DFT results

Task: estimate the HSE06@PBE result for ordered In0.5Ga1.5O3 (Cm, #8) ((100) plane strained biaxially by -1.6%).
Answer: calculated min. direct gap 3.539 eV
In the lab, In0.5Ga1.5O3 (alloy, monoclinic beta-Ga2O3 type (dominant), C2/m) shows a band gap of 4.55 eV (film).

Task: estimate the r²SCAN result for HgIn2S4 (I-4, #82).
Answer: crystallographic density D_x 5.057 g/cm³, nearest-neighbor distance averaged over all atoms 2.493 angstrom, lattice parameter along the a axis 5.726 angstrom, c 11.19 angstrom and ⟨d_NN⟩ (In site, 4-fold coordination) 2.480 angstrom
Measurements on HgIn2S4 (spinel, Fd-3m) find a density of 5.79 g/cm³.

Task: estimate the LDA result for MgSiO3 (R3c).
Answer: effective mass of electrons 0.44 m_0

Q: What does GGA-PBE give for ordered In0.75Ga0.25AlO3 (R3, #146) (10 GPa)?
A: The effective mass of electrons is 0.32 m_0.

Q: What does HSE06@PBE give for Na4B2O5 (C2/c, #15) (+2% biaxial (100) strain at constant perpendicular cell length)?
A: The calculated min. direct gap is 5.193 eV.

Q: What does rVV10 give for CdSnO2 (Cmc21, #36)?
A: The lattice parameter along the a axis is 4.599 angstrom, the b-axis length is 5.107 angstrom, the c is 10.80 angstrom, the crystallographic density D_x is 6.886 g/cm³ and the nearest-neighbor distance averaged over all atoms is 2.159 angstrom.

Q: What does PET-OMAD-S (machine-learned potential) give for PtInAl2 (P-3m1, #164)?
A: The elastic stiffness constant C44 is 16.31 GPa, the ν_H is 0.342, the speed of sound (longitudinal, polycrystalline) is 3.921 km s⁻¹, the speed of sound (shear waves, polycrystal) is 1.923 km s⁻¹ and the θ_D^el is 236.3 K.

Task: estimate the SCAN result for MgAl2O4 spinel (Fd-3m, #227).
Answer: volume 9.4 A^3/atom
As measured, it has a volume of 9.87 Å³/atom (diffraction).

Q: What does MACE-MPA-0 (machine-learned potential) give for BaCaLuAsO6 (F-43m, #216)?
A: The volume is 13.1 A^3/atom.

Q: What does GGA-PBEsol give for MgCdZn2S4 (Pm)?
A: The speed of sound (shear waves, polycrystal) is 2.489 km s⁻¹ and the θ_D^el is 299.9 K.

Task: estimate the rev-vdW-DF2 result for CaInNH2 (P-6m2, #187) (2 GPa).
Answer: lattice parameter along the a axis 3.508 angstrom, c 8.439 angstrom, crystallographic density D_x 3.155 g/cm³, nearest-neighbor distance averaged over all atoms 2.175 angstrom, smallest first-neighbour distance of calcium 2.318 angstrom and distance from Ca to its farthest first-shell neighbor 2.318 angstrom

Task: estimate the GGA-PBE result for ordered Ba2Zn0.5Cd0.5Sn (R-3m, #166).
Answer: frequency of the lowest Γ-point optical mode (negative values denote imaginary frequencies) 40.59 cm^-1

Task: estimate the GGA-PBE result for InScN2 (P3m1) (+2% biaxial strain in the (0001) plane, other dimensions held) (remark: doubtful).
Answer: harmonic mean of the directional hole effective masses 1.427 m_0

Task: estimate the LDA result for SrFe2HfO6 (P4/mmm).
Answer: net spin moment 0.31 Bohr magnetons per atom

Task: estimate the PET-OMAD-S (machine-learned potential) result for ordered HgS0.2Se0.4Te0.4 (R3m, #160).
Answer: elastic stiffness constant C44 10.75 GPa, ν_H 0.375, speed of sound (longitudinal, polycrystalline) 2.791 km s⁻¹, speed of sound (shear waves, polycrystal) 1.247 km s⁻¹ and θ_D^el 134.3 K

Q: What does rSCAN give for ZrVTa2Ti2C6 (P3m1) (-3% biaxial strain in the (0001) plane)?
A: The electronic DOS in a window of about ±0.4 eV centered on the Fermi energy is 0.281 states/eV per atom.